First-principles data

RhRu<sub>3</sub> (space group R-3m, #166) was studied in PW91, where its density of states within about 0.2 eV of the Fermi energy equals 1.090 states/eV per atom and its ⟨v<sub>F</sub>⟩ equals 5.491 10⁵ m/s.

SiO2 (space group Pna21) was studied in PBE0, where its theoretical minimum vertical band gap equals 8.186 eV. In the lab, SiO2 (P42/mnm) shows an optical gap of 8.75 eV (single crystal, 290 K, optical absorption threshold).